DFT results

compound	space group	observed	method	V/N [Å³/atom]
Tl3La2NdSe6	C2/m	-	r2SCAN+rVV10	31.2
SrCaMnS3	Pnma, #62	-	DFT-r2SCAN	22.8
CdBeBr4	P-42c, #112	-	r2SCAN+rVV10	29.3
Ti4ZnC2	Cmcm	-	DFT-r2SCAN	12.9
Sr2IrO4	I4/mmm	Sr2IrO4 (I41/acd): volume = 13.89 Å³/atom (diffraction)	DFT-r2SCAN	13.8
KLaSnSe4	P2_1, #4	-	r2SCAN+rVV10	31.2
IrI2F2	Cmmm	-	r2SCAN+rVV10	20.0
BaRuCl6	C2/c, #15	-	r2SCAN+rVV10	26.5
C18H15Cl3PSb	P-1, #2	-	r2SCAN+rVV10	11.9
NaPb2LaBr8	P2/m, #10	-	r2SCAN+rVV10	35.1
Li3At2Cl	Imm2	-	r2SCAN+rVV10	29.6
Ca2ZnSi	P2_1/m, #11	-	DFT-r2SCAN	24.7